Relaxed structures from a DFT study of interstitial Cr in Ta3N5 (Cmcm)

They can include metastable forms and reference structures, such as a clean host or a free molecule. Learned potentials proposed many of the starting structures, and made any amorphous part.

A periodic cell (CrN50Ta30, charge +4, atomic moments summing to 1.8 μB), relaxed in r2SCAN with forces of up to 0.21 eV/Å left:
81
Lattice="0 -10.2616 0 0 0 10.2984 -9.6807 -5.1308 0" pbc="T T T"
Cr -5.789 -10.248 0.047
Ta -9.634 -6.48 0.637
Ta -5.802 -6.495 0.65
Ta -1.973 -6.489 0.645
Ta -3.75 -11.777 0.725
N -7.729 -7.184 0.691
N -3.887 -7.211 0.686
N -5.813 -12.138 0.767
Ta -7.858 -11.747 0.769
N -0.07 -7.072 0.782
N -1.863 -1.944 0.789
N -9.636 -14.903 1.219
N -7.462 -9.802 1.166
N -4.267 -9.803 1.155
N -5.795 -4.63 1.218
N -1.991 -4.646 1.221
N -7.764 -12.725 2.574
Ta -7.718 -8.284 2.585
Ta -3.919 -8.28 2.587
Ta -0.069 -8.284 2.611
N -9.636 -7.6 2.573
N -1.984 -7.614 2.566
N -5.816 -7.499 2.564
Ta -5.814 -3.135 2.608
Ta -1.876 -3.148 2.617
N -3.857 -2.451 2.564
N -9.679 -14.915 3.937
N -7.759 -9.793 3.92
N -3.846 -9.795 3.903
N -1.921 -4.657 3.934
N -5.797 -4.644 3.929
N -5.81 -12.223 4.376
N -7.737 -7.122 4.386
N -3.884 -7.124 4.379
N -0.01 -7.104 4.377
N -1.93 -1.978 4.376
Ta -9.67 -6.509 4.539
Ta -5.811 -6.498 4.538
Ta -1.943 -6.506 4.536
Ta -7.754 -11.641 4.568
Ta -3.866 -11.646 4.556
Ta -7.749 -8.876 5.746
Ta -3.862 -8.875 5.734
Ta -9.666 -14.014 5.767
Ta -5.81 -3.756 5.768
Ta -1.946 -3.747 5.768
N -7.731 -13.394 5.925
N -5.804 -8.294 5.926
N -1.923 -8.285 5.926
N -3.88 -3.131 5.92
N -0.007 -3.149 5.926
N -7.765 -10.724 6.396
N -3.856 -10.723 6.383
N -5.824 -5.61 6.377
N -1.932 -5.602 6.366
N -0.017 -0.471 6.372
N -5.798 -13.006 7.744
N -9.627 -12.899 7.738
Ta -7.692 -12.227 7.732
Ta -3.897 -12.233 7.717
N -7.761 -7.805 7.734
N -3.853 -7.795 7.724
Ta -5.814 -7.119 7.699
Ta -1.853 -7.104 7.688
N -1.98 -2.661 7.733
Ta -0.057 -1.982 7.691
N -9.622 -5.618 9.083
N -5.815 -5.629 9.085
N -1.979 -5.624 9.082
N -7.398 -10.718 9.161
N -4.143 -10.716 9.155
Ta -3.759 -8.77 9.501
N -5.808 -8.384 9.533
N -1.866 -8.326 9.515
N -0.066 -3.186 9.515
N -7.729 -13.335 9.614
Ta -7.856 -8.773 9.563
N -3.88 -3.077 9.617
Ta -9.642 -14.038 9.66
Ta -5.818 -3.77 9.659
Ta -1.97 -3.789 9.664

A periodic cell (CrN50Ta30, charge +6), relaxed in r2SCAN with forces of up to 0.17 eV/Å left:
81
Lattice="0 -10.2616 0 0 0 10.2984 -9.6807 -5.1308 0" pbc="T T T"
Cr -5.811 -10.147 0.436
Ta -3.719 -11.853 0.615
Ta -7.896 -11.846 0.617
Ta -9.613 -6.509 0.639
Ta -1.997 -6.51 0.643
N -5.807 -12.034 0.681
N -7.713 -7.258 0.705
N -3.903 -7.255 0.698
Ta -5.803 -6.501 0.704
N -0.088 -7.085 0.772
N -1.846 -1.951 0.777
N -9.627 -14.918 1.212
N -4.33 -9.825 1.245
N -1.994 -4.656 1.212
N -5.809 -4.604 1.194
N -7.276 -9.812 1.252
N -7.748 -12.708 2.526
N -3.873 -2.447 2.525
Ta -0.045 -8.286 2.607
N -9.652 -7.585 2.583
N -1.968 -7.599 2.576
N -5.808 -7.436 2.597
Ta -1.899 -3.15 2.608
Ta -5.813 -3.143 2.63
Ta -7.743 -8.201 2.668
Ta -3.88 -8.21 2.663
N -7.77 -9.768 3.897
N -3.836 -9.771 3.897
N -0.001 -9.777 3.935
N -5.806 -4.621 3.932
N -1.918 -4.647 3.932
N -9.675 -12.233 4.366
N -5.811 -12.217 4.37
N -7.745 -7.089 4.393
N -3.871 -7.093 4.389
N -1.945 -1.974 4.367
Ta -7.753 -11.631 4.532
Ta -3.867 -11.632 4.531
Ta -5.806 -6.478 4.524
Ta -1.912 -6.49 4.544
Ta -0.025 -1.36 4.542
Ta -7.749 -8.876 5.747
Ta -3.861 -8.876 5.745
Ta -9.671 -14.007 5.764
Ta -5.807 -3.715 5.772
Ta -1.945 -3.746 5.765
N -7.734 -13.375 5.913
N -5.804 -8.273 5.896
N -1.927 -8.276 5.924
N -3.879 -3.116 5.913
N -0.003 -3.144 5.924
N -7.746 -10.718 6.372
N -3.876 -10.72 6.369
N -5.808 -5.587 6.378
N -1.917 -5.597 6.37
N -0.038 -0.464 6.372
Ta -5.802 -7.071 7.638
N -5.806 -12.98 7.747
N -9.628 -12.908 7.74
Ta -7.711 -12.219 7.699
Ta -3.892 -12.22 7.7
N -7.736 -7.804 7.729
N -3.873 -7.8 7.727
Ta -1.844 -7.105 7.687
N -1.982 -2.657 7.735
Ta -0.083 -1.977 7.68
N -5.814 -5.688 9.107
N -9.618 -5.645 9.08
N -1.982 -5.643 9.082
N -7.592 -10.72 9.183
N -4.015 -10.726 9.173
Ta -7.853 -8.785 9.465
Ta -3.77 -8.793 9.46
N -1.881 -8.333 9.515
N -0.055 -3.193 9.513
N -7.734 -13.389 9.607
N -5.806 -8.525 9.623
Ta -5.816 -3.83 9.617
N -3.882 -3.13 9.602
Ta -9.676 -14.083 9.652
Ta -1.947 -3.817 9.655

A periodic cell (CrN50Ta30, charge +3, atomic moments summing to 2.7 μB), relaxed in r2SCAN with forces of up to 0.27 eV/Å left:
81
Lattice="0 -10.2616 0 0 0 10.2984 -9.6807 -5.1308 0" pbc="T T T"
Ta -7.749 -11.641 0.595
Ta -3.873 -11.635 0.607
Ta -5.789 -6.529 0.599
Ta -1.948 -6.506 0.613
Ta -0.028 -1.399 0.6
N -5.822 -12.258 0.736
N -0.003 -7.133 0.74
N -3.87 -7.089 0.764
N -1.954 -1.952 0.765
N -7.751 -6.963 0.922
N -7.751 -9.771 1.167
N -3.872 -9.784 1.205
N -1.955 -4.652 1.204
N -9.365 -14.927 1.285
N -6.136 -4.661 1.279
Ta -5.83 -13.298 2.563
N -7.755 -12.543 2.57
Ta -7.766 -8.338 2.553
Ta -3.888 -8.27 2.56
Ta -0.005 -8.164 2.562
N -5.797 -7.627 2.566
N -1.931 -7.562 2.565
Cr -7.76 -5.323 2.64
Ta -1.958 -3.14 2.562
N -3.899 -2.455 2.565
N -0.029 -2.511 2.567
N -9.368 -14.912 3.869
N -3.867 -9.778 3.929
N -6.13 -4.65 3.867
N -1.946 -4.646 3.932
N -7.737 -9.741 3.988
N -7.753 -6.87 4.131
N -5.824 -12.252 4.392
N -3.867 -7.082 4.36
N -0.004 -7.125 4.386
N -1.961 -1.948 4.362
Ta -7.752 -11.632 4.529
Ta -3.88 -11.629 4.526
Ta -5.775 -6.524 4.545
Ta -1.945 -6.5 4.521
Ta -0.049 -1.394 4.544
Ta -7.754 -8.938 5.833
Ta -3.884 -8.901 5.76
Ta -0.001 -8.866 5.782
Ta -1.941 -3.772 5.765
Ta -5.826 -3.732 5.781
N -7.751 -13.366 5.913
N -1.943 -8.298 5.887
N -9.654 -8.235 5.856
N -5.845 -8.233 5.861
N -3.878 -3.172 5.89
N -5.731 -5.59 6.347
N -0.096 -0.462 6.346
N -7.767 -10.733 6.411
N -3.924 -10.746 6.371
N -1.909 -5.616 6.374
N -5.812 -13.01 7.719
Ta -7.742 -12.295 7.724
Ta -3.854 -12.282 7.719
N -0.006 -7.888 7.721
N -7.749 -7.783 7.721
N -3.89 -7.834 7.713
Ta -5.795 -7.105 7.719
Ta -1.955 -7.15 7.717
N -1.925 -2.7 7.711
Ta -0.009 -1.976 7.722
N -7.753 -10.73 9.034
N -3.91 -10.75 9.058
N -5.731 -5.597 9.089
N -1.909 -5.62 9.058
N -0.086 -0.469 9.091
N -7.752 -13.387 9.52
N -1.944 -8.305 9.544
N -3.878 -3.175 9.54
Ta -7.753 -8.922 9.628
N -9.666 -8.25 9.561
N -5.836 -8.248 9.561
Ta -3.885 -8.903 9.669
Ta -0.004 -8.873 9.654
Ta -1.943 -3.775 9.666
Ta -5.827 -3.742 9.657

A periodic cell (CrN50Ta30, charge +3, atomic moments summing to 2.7 μB), relaxed in r2SCAN with forces of up to 0.11 eV/Å left:
81
Lattice="0 -10.2616 0 0 0 10.2984 -9.6807 -5.1308 0" pbc="T T T"
Ta -7.743 -11.647 0.563
Ta -3.84 -11.618 0.592
Ta -9.672 -6.536 0.611
Ta -5.813 -6.537 0.608
Ta -1.966 -6.488 0.599
N -7.746 -7.16 0.74
N -3.888 -7.091 0.736
N -1.923 -1.955 0.738
N -5.803 -12.232 0.776
N -0.008 -7.105 0.778
N -7.749 -9.825 1.211
N -3.863 -9.775 1.204
N -1.954 -4.641 1.203
N -9.426 -14.938 1.292
N -6.061 -4.674 1.29
Ta -7.753 -8.308 2.541
N -5.816 -7.588 2.549
Ta -5.72 -13.281 2.552
N -7.747 -12.944 2.582
Ta -3.908 -8.257 2.556
Ta -0.1 -8.15 2.551
N -9.678 -7.588 2.554
N -1.995 -7.537 2.556
Ta -1.919 -3.124 2.557
N -3.82 -2.417 2.559
Cr -7.748 -4.886 2.768
N -9.426 -14.894 3.899
N -3.851 -9.763 3.925
N -6.058 -4.633 3.897
N -1.943 -4.63 3.925
N -7.735 -9.757 3.968
N -7.744 -6.918 4.196
N -5.807 -12.21 4.339
N -0.009 -7.082 4.333
N -3.88 -7.079 4.369
N -1.933 -1.946 4.373
Ta -7.748 -11.637 4.545
Ta -3.853 -11.608 4.533
Ta -1.958 -6.475 4.531
Ta -5.791 -6.521 4.561
Ta -0.017 -1.391 4.556
Ta -7.746 -8.924 5.81
Ta -3.873 -8.884 5.76
Ta -0.003 -8.869 5.795
Ta -1.937 -3.752 5.763
Ta -5.811 -3.733 5.791
N -7.743 -13.367 5.9
N -1.928 -8.282 5.88
N -9.652 -8.241 5.87
N -5.831 -8.242 5.874
N -3.877 -3.154 5.883
N -7.758 -10.744 6.384
N -3.909 -10.733 6.369
N -5.743 -5.585 6.363
N -1.909 -5.603 6.37
N -0.071 -0.457 6.362
N -9.675 -13.011 7.724
N -5.81 -13.004 7.723
Ta -7.734 -12.3 7.732
Ta -3.855 -12.275 7.72
N -7.74 -7.814 7.725
N -3.868 -7.821 7.706
Ta -9.679 -7.124 7.728
Ta -5.789 -7.123 7.725
Ta -1.936 -7.141 7.721
N -1.932 -2.69 7.703
N -7.741 -10.763 9.065
N -3.875 -10.744 9.054
N -5.761 -5.605 9.087
N -1.928 -5.613 9.055
N -0.046 -0.476 9.088
N -7.744 -13.424 9.526
N -9.679 -8.285 9.52
N -5.809 -8.283 9.524
N -1.925 -8.293 9.545
N -3.882 -3.162 9.538
Ta -9.677 -14.026 9.669
Ta -7.747 -8.887 9.659
Ta -3.87 -8.891 9.662
Ta -5.819 -3.764 9.674
Ta -1.942 -3.762 9.661

A periodic cell (CrN50Ta30, charge +5, atomic moments summing to 0.9 μB), relaxed in r2SCAN with forces of up to 0.28 eV/Å left:
81
Lattice="0 -10.2616 0 0 0 10.2984 -9.6807 -5.1308 0" pbc="T T T"
Ta -7.769 -11.778 0.573
Ta -3.833 -11.784 0.553
Ta -9.665 -6.485 0.619
Ta -1.946 -6.491 0.627
Ta -5.807 -6.436 0.617
N -5.806 -12.32 0.729
N -7.762 -7.145 0.787
N -3.86 -7.144 0.777
N 0 -7.102 0.761
N -1.933 -1.973 0.777
Cr -5.806 -9.212 1.116
N -9.651 -14.902 1.221
N -7.429 -9.831 1.216
N -4.192 -9.839 1.212
N -1.977 -4.644 1.221
N -5.806 -4.65 1.25
N -5.81 -7.916 2.409
Ta -9.648 -13.387 2.585
N -7.734 -12.652 2.57
N -1.866 -7.556 2.583
Ta -5.813 -3.111 2.585
Ta -1.98 -3.126 2.589
N -3.89 -2.397 2.577
N -0.074 -2.424 2.596
Ta -7.921 -8.197 2.691
Ta -3.703 -8.202 2.69
N -7.876 -9.769 3.913
N -3.725 -9.768 3.914
N -0.012 -9.76 3.938
N -5.811 -4.639 3.942
N -1.912 -4.633 3.94
N -3.9 -7.051 4.303
N -7.72 -7.049 4.306
N -5.814 -12.237 4.401
N 0 -7.092 4.402
N -1.943 -1.963 4.404
Ta -7.758 -11.636 4.526
Ta -3.863 -11.641 4.52
Ta -1.897 -6.458 4.56
Ta -5.809 -6.439 4.616
Ta -0.045 -1.327 4.553
Ta -7.737 -8.9 5.755
Ta -3.878 -8.902 5.754
Ta -0.016 -8.86 5.774
Ta -5.811 -3.679 5.767
Ta -1.918 -3.729 5.777
N -7.754 -13.389 5.911
N -9.648 -8.254 5.921
N -5.807 -8.263 5.901
N -1.966 -8.259 5.928
N -3.861 -3.123 5.904
N -7.681 -10.72 6.368
N -3.954 -10.72 6.367
N -5.802 -5.599 6.388
N -1.931 -5.587 6.382
N -0.02 -0.455 6.382
N -5.806 -12.961 7.728
N -9.675 -12.928 7.723
Ta -7.745 -12.238 7.696
Ta -3.858 -12.241 7.686
Ta -5.805 -7.096 7.7
Ta -1.881 -7.107 7.707
N -1.935 -2.669 7.719
Ta -0.044 -1.974 7.702
N -7.712 -7.848 7.772
N -3.903 -7.845 7.771
N -7.896 -10.743 9.097
N -3.71 -10.746 9.094
N -5.82 -5.654 9.096
N -9.646 -5.618 9.081
N -1.953 -5.619 9.079
N -7.737 -13.394 9.533
Ta -7.88 -8.866 9.516
Ta -3.745 -8.866 9.511
N -1.892 -8.295 9.543
N -0.047 -3.162 9.541
N -3.879 -3.137 9.527
Ta -9.668 -14.039 9.675
N -5.807 -8.439 9.715
Ta -1.954 -3.785 9.677
Ta -5.815 -3.739 9.656

A periodic cell (CrN50Ta30, charge -2), relaxed in HSE06 with forces of up to 0.12 eV/Å left:
81
Lattice="0 -10.2616 0 0 0 10.2984 -9.6807 -5.1308 0" pbc="T T T"
Ta -7.775 -11.638 0.624
Ta -3.835 -11.644 0.621
Ta -5.81 -6.619 0.62
Ta -9.671 -6.535 0.618
Ta -1.941 -6.537 0.625
N -7.763 -7.115 0.69
N -3.859 -7.115 0.688
N -5.807 -11.793 0.801
N -0.031 -7.152 0.775
N -1.901 -2.025 0.776
Cr -5.815 -9.714 0.932
N -7.881 -9.768 1.198
N -3.751 -9.774 1.2
N -0.011 -9.805 1.215
N -1.941 -4.677 1.218
N -5.807 -4.557 1.19
N -7.74 -12.723 2.541
Ta -7.568 -8.228 2.518
Ta -4.051 -8.224 2.512
N -3.877 -2.449 2.542
Ta -0.05 -8.265 2.561
N -9.653 -7.577 2.581
N -1.97 -7.59 2.573
N -5.809 -7.044 2.642
Ta -5.818 -3.172 2.61
Ta -1.904 -3.132 2.561
N -7.674 -9.781 3.917
N -3.931 -9.782 3.916
N 0.001 -9.808 3.921
N -1.929 -4.678 3.919
N -5.809 -4.593 3.976
N -5.81 -12.191 4.39
N -7.734 -7.133 4.407
N -3.88 -7.134 4.402
N -0.001 -7.124 4.356
N -1.94 -1.999 4.362
Ta -7.73 -11.633 4.518
Ta -3.885 -11.635 4.514
Ta -9.674 -6.546 4.488
Ta -1.94 -6.539 4.504
Ta -5.805 -6.534 4.578
Ta -7.745 -8.896 5.725
Ta -3.869 -8.9 5.719
Ta -1.943 -3.79 5.747
Ta -9.675 -14.057 5.75
Ta -5.809 -3.794 5.795
N -7.743 -13.43 5.902
N -5.802 -8.28 5.939
N -1.927 -8.308 5.903
N -3.869 -3.169 5.899
N -0.001 -3.175 5.898
N -7.761 -10.753 6.347
N -3.856 -10.754 6.346
N -5.807 -5.599 6.442
N -1.935 -5.635 6.354
N -0.011 -0.504 6.356
N -9.664 -12.997 7.709
N -5.803 -12.918 7.727
Ta -7.738 -12.28 7.713
Ta -3.851 -12.28 7.71
N -7.76 -7.824 7.722
N -3.849 -7.819 7.734
Ta -1.901 -7.157 7.724
N -1.943 -2.74 7.706
Ta -0.01 -2.025 7.715
Ta -5.796 -7.181 7.776
N -7.875 -10.769 9.03
N -3.735 -10.769 9.027
N -5.81 -5.64 9.039
N -9.672 -5.627 9.069
N -1.924 -5.63 9.072
N -1.883 -8.292 9.522
N -0.052 -3.154 9.519
N -7.714 -13.417 9.561
Ta -7.798 -8.925 9.607
Ta -3.83 -8.928 9.607
N -5.81 -8.493 9.592
Ta -5.811 -3.851 9.638
N -3.896 -3.153 9.56
Ta -9.669 -14.044 9.691
Ta -1.953 -3.783 9.691

A periodic cell (CrN50Ta30), relaxed in HSE06 with forces of up to 0.21 eV/Å left:
81
Lattice="0 -10.2616 0 0 0 10.2984 -9.6807 -5.1308 0" pbc="T T T"
Ta -7.761 -11.62 0.612
Ta -3.85 -11.63 0.602
Ta -5.808 -6.556 0.625
Ta -1.922 -6.489 0.616
Ta -0.012 -1.353 0.604
N -7.767 -7.071 0.765
N -3.857 -7.066 0.756
N -0.014 -7.125 0.765
N -1.917 -1.992 0.773
N -5.807 -11.808 0.853
Cr -5.807 -9.577 1.115
N -7.916 -9.76 1.23
N -3.704 -9.767 1.224
N -0.024 -9.767 1.22
N -5.808 -4.582 1.174
N -1.926 -4.638 1.221
N -5.812 -7.841 2.444
N -7.735 -12.707 2.558
Ta -7.788 -8.239 2.569
Ta -3.841 -8.244 2.557
Ta -0.01 -8.242 2.563
N -1.902 -7.511 2.586
Ta -5.817 -3.153 2.6
Ta -1.94 -3.109 2.568
N -3.887 -2.438 2.561
N -0.04 -2.384 2.598
N -7.738 -9.786 3.938
N -3.867 -9.785 3.935
N -0.003 -9.772 3.936
N -5.813 -4.659 3.923
N -1.925 -4.642 3.936
N -5.813 -12.271 4.408
N -9.677 -12.232 4.391
N -7.726 -7.092 4.368
N -3.892 -7.092 4.361
N -1.947 -1.971 4.394
Ta -7.754 -11.641 4.539
Ta -3.865 -11.642 4.532
Ta -1.934 -6.491 4.526
Ta -0.002 -1.363 4.521
Ta -5.805 -6.486 4.617
Ta -7.748 -8.895 5.746
Ta -3.868 -8.897 5.74
Ta -0.007 -8.891 5.764
Ta -1.933 -3.757 5.765
Ta -5.811 -3.722 5.772
N -7.746 -13.415 5.916
N -9.672 -8.274 5.914
N -5.805 -8.289 5.931
N -1.942 -8.275 5.919
N -3.87 -3.154 5.909
N -7.732 -10.74 6.361
N -3.891 -10.74 6.358
N -5.803 -5.633 6.372
N -1.938 -5.603 6.368
N -0.012 -0.472 6.369
N -5.806 -12.972 7.702
N -9.667 -12.948 7.725
Ta -7.742 -12.261 7.731
Ta -3.854 -12.262 7.723
N -7.744 -7.819 7.742
N -3.869 -7.817 7.747
Ta -5.799 -7.173 7.745
Ta -1.917 -7.13 7.732
N -1.945 -2.686 7.719
Ta -0.001 -2 7.727
N -3.799 -10.736 9.044
N -5.815 -5.638 9.049
N -7.816 -10.735 9.053
N -9.669 -5.593 9.076
N -1.931 -5.596 9.076
N -1.901 -8.259 9.531
N -0.036 -3.122 9.527
N -7.709 -13.387 9.565
Ta -7.782 -8.887 9.648
Ta -3.845 -8.892 9.642
N -5.809 -8.376 9.643
Ta -5.812 -3.831 9.611
N -3.902 -3.128 9.561
Ta 0 -8.871 9.691
Ta -1.943 -3.747 9.696

A periodic cell (CrN50Ta30, net moment 2 μB), relaxed in HSE06 with forces of up to 0.18 eV/Å left:
81
Lattice="0 -10.2616 0 0 0 10.2984 -9.6807 -5.1308 0" pbc="T T T"
Ta -7.778 -11.634 0.585
Ta -3.829 -11.644 0.577
Ta -5.809 -6.494 0.637
Ta -1.931 -6.483 0.617
Ta -0.004 -1.353 0.607
N -7.751 -7.074 0.783
N -3.868 -7.071 0.774
N -0.018 -7.123 0.756
N -1.917 -1.993 0.763
N -5.807 -11.939 0.867
N -7.882 -9.769 1.232
N -3.749 -9.778 1.224
N -0.013 -9.767 1.213
N -5.807 -4.594 1.165
N -1.938 -4.636 1.216
Cr -5.812 -9.86 1.457
N -5.81 -7.886 2.426
N -7.75 -12.703 2.57
Ta -7.805 -8.225 2.578
Ta -3.824 -8.231 2.567
Ta -0.005 -8.239 2.559
N -1.894 -7.502 2.583
Ta -5.818 -3.099 2.612
Ta -1.945 -3.109 2.573
N -3.876 -2.438 2.578
N -0.051 -2.382 2.595
N -9.68 -14.897 3.936
N -7.742 -9.78 3.934
N -3.861 -9.781 3.932
N -5.811 -4.661 3.924
N -1.932 -4.636 3.936
N -5.815 -12.259 4.385
N -9.679 -12.225 4.391
N -7.727 -7.086 4.364
N -3.889 -7.089 4.357
N -1.945 -1.963 4.399
Ta -7.763 -11.632 4.532
Ta -3.854 -11.632 4.524
Ta -1.931 -6.49 4.526
Ta -0.003 -1.358 4.519
Ta -5.805 -6.486 4.625
Ta -7.746 -8.885 5.747
Ta -3.868 -8.889 5.749
Ta -0.013 -8.884 5.763
Ta -5.813 -3.733 5.76
Ta -1.929 -3.749 5.764
N -7.744 -13.403 5.911
N -9.676 -8.27 5.895
N -5.803 -8.284 5.918
N -1.935 -8.267 5.897
N -3.878 -3.146 5.909
N -7.747 -10.733 6.361
N -3.873 -10.734 6.36
N -5.804 -5.618 6.375
N -1.936 -5.598 6.368
N -0.011 -0.47 6.367
N -5.811 -12.968 7.704
N -9.669 -12.942 7.72
Ta -7.743 -12.259 7.712
Ta -3.855 -12.267 7.703
N -7.751 -7.829 7.717
N -3.857 -7.833 7.724
Ta -9.679 -7.132 7.713
Ta -1.921 -7.119 7.726
N -1.944 -2.678 7.709
Ta -5.803 -7.187 7.758
N -7.754 -10.717 9.06
N -3.847 -10.723 9.055
N -9.667 -5.602 9.074
N -5.812 -5.627 9.071
N -1.929 -5.597 9.076
N -7.72 -13.387 9.544
N -1.912 -8.266 9.539
N -3.897 -3.132 9.53
N -0.024 -3.129 9.525
Ta -7.785 -8.857 9.617
Ta -3.843 -8.866 9.607
N -5.804 -8.295 9.588
Ta -5.811 -3.792 9.613
Ta -0.007 -8.875 9.676
Ta -1.934 -3.736 9.692

A periodic cell (CrN50Ta30, charge +1, net moment 5 μB), relaxed in HSE06:
81
Lattice="0 -10.2616 0 0 0 10.2984 -9.6807 -5.1308 0" pbc="T T T"
Ta -7.743 -11.639 0.597
Ta -3.851 -11.622 0.594
Ta -9.679 -6.515 0.583
Ta -5.805 -6.529 0.584
Ta -1.952 -6.499 0.609
N -5.796 -12.237 0.769
N -7.752 -7.101 0.765
N -3.884 -7.099 0.763
N -0.007 -7.11 0.766
N -1.93 -1.962 0.76
N -7.749 -9.78 1.197
N -3.874 -9.774 1.208
N -1.942 -4.645 1.206
N -9.446 -14.915 1.255
N -6.047 -4.655 1.254
Ta -5.783 -13.281 2.567
N -7.741 -12.626 2.569
Ta -7.758 -8.304 2.564
Ta -3.903 -8.25 2.57
Ta -0.036 -8.149 2.564
N -9.676 -7.579 2.567
N -5.827 -7.577 2.564
N -1.957 -7.568 2.568
Cr -7.745 -5.074 2.57
Ta -1.927 -3.122 2.566
N -3.853 -2.443 2.568
N -9.438 -14.915 3.88
N -7.745 -9.78 3.941
N -3.875 -9.774 3.931
N -6.051 -4.655 3.882
N -1.941 -4.645 3.932
N -5.796 -12.239 4.369
N -7.751 -7.101 4.368
N -3.884 -7.095 4.373
N -0.008 -7.107 4.364
N -1.929 -1.962 4.373
Ta -7.744 -11.638 4.539
Ta -3.851 -11.622 4.537
Ta -1.955 -6.498 4.535
Ta -9.676 -6.521 4.553
Ta -5.806 -6.523 4.554
Ta -9.669 -14 5.769
Ta -7.746 -8.887 5.77
Ta -3.862 -8.886 5.768
Ta -1.951 -3.765 5.764
Ta -5.825 -3.744 5.775
N -7.739 -13.379 5.899
N -5.814 -8.258 5.903
N -1.929 -8.287 5.886
N -3.874 -3.155 5.888
N 0 -3.131 5.904
N -0.047 -0.464 6.35
N -7.741 -10.732 6.371
N -3.876 -10.742 6.364
N -5.752 -5.597 6.351
N -1.929 -5.617 6.365
N -9.67 -12.994 7.712
N -5.808 -12.986 7.717
Ta -7.733 -12.272 7.718
Ta -3.867 -12.274 7.72
N -7.747 -7.8 7.718
N -3.873 -7.836 7.715
Ta -1.923 -7.155 7.718
Ta -5.785 -7.135 7.721
N -1.937 -2.702 7.719
Ta -0.005 -2 7.715
N -7.744 -10.733 9.062
N -3.869 -10.74 9.068
N -5.757 -5.598 9.08
N -1.933 -5.619 9.069
N -0.047 -0.465 9.08
N -7.736 -13.379 9.536
N -5.815 -8.259 9.527
N -1.93 -8.283 9.545
N -3.876 -3.157 9.546
N 0 -3.135 9.529
Ta -9.671 -13.998 9.647
Ta -7.75 -8.887 9.658
Ta -3.862 -8.878 9.675
Ta -1.95 -3.766 9.664
Ta -5.828 -3.744 9.663

A periodic cell (CrN50Ta30, charge +6), relaxed in DD-RSH-CAM:
81
Lattice="0 -10.2616 0 0 0 10.2984 -9.6807 -5.1308 0" pbc="T T T"
Ta -3.832 -11.824 0.533
Ta -7.772 -11.822 0.551
Ta -9.671 -6.488 0.616
Ta -1.941 -6.493 0.623
Ta -5.805 -6.411 0.613
N -5.805 -12.39 0.72
N -9.676 -12.251 0.764
N -7.782 -7.166 0.795
N -3.838 -7.165 0.785
N -1.938 -1.991 0.779
Cr -5.808 -9.169 1.114
N -9.659 -14.909 1.212
N -7.322 -9.871 1.235
N -4.303 -9.878 1.233
N -1.97 -4.649 1.21
N -5.809 -4.663 1.271
N -5.81 -7.951 2.317
Ta -9.637 -13.403 2.585
N -7.732 -12.653 2.574
N -1.855 -7.584 2.586
Ta -5.813 -3.111 2.592
Ta -1.992 -3.143 2.589
N -0.087 -2.451 2.599
N -3.892 -2.398 2.581
Ta -7.95 -8.209 2.693
Ta -3.675 -8.216 2.689
N -7.878 -9.769 3.925
N -3.722 -9.769 3.925
N -0.005 -9.761 3.951
N -5.809 -4.622 3.96
N -1.921 -4.633 3.951
N -3.922 -7.052 4.261
N -7.699 -7.047 4.264
N -5.815 -12.242 4.407
N -0.007 -7.097 4.398
N -1.937 -1.968 4.4
Ta -7.767 -11.639 4.523
Ta -3.856 -11.644 4.518
Ta -1.901 -6.457 4.559
Ta -5.81 -6.408 4.643
Ta -0.042 -1.328 4.555
Ta -7.732 -8.898 5.747
Ta -3.882 -8.9 5.745
Ta -0.021 -8.848 5.772
Ta -1.914 -3.719 5.776
Ta -5.812 -3.64 5.762
N -7.76 -13.366 5.921
N -9.636 -8.24 5.925
N -5.807 -8.233 5.898
N -1.978 -8.244 5.933
N -3.856 -3.101 5.913
N -7.685 -10.708 6.362
N -3.949 -10.709 6.361
N -5.806 -5.575 6.395
N -1.93 -5.582 6.371
N -0.02 -0.45 6.371
N -5.806 -12.948 7.735
Ta -7.753 -12.214 7.689
Ta -3.848 -12.215 7.68
N 0 -7.779 7.723
Ta -5.807 -7.063 7.67
Ta -1.879 -7.094 7.7
N -1.929 -2.651 7.717
Ta -0.046 -1.96 7.694
N -7.691 -7.851 7.792
N -3.925 -7.848 7.791
N -7.896 -10.738 9.126
N -3.705 -10.739 9.124
N -5.814 -5.669 9.115
N -9.644 -5.622 9.088
N -1.954 -5.622 9.086
N -7.74 -13.389 9.521
Ta -7.886 -8.853 9.515
Ta -3.736 -8.851 9.508
N -1.889 -8.296 9.534
N -0.048 -3.164 9.532
N -3.873 -3.129 9.515
Ta -5.813 -3.721 9.64
Ta -9.675 -14.047 9.674
Ta -1.945 -3.791 9.675
N -5.806 -8.451 9.797
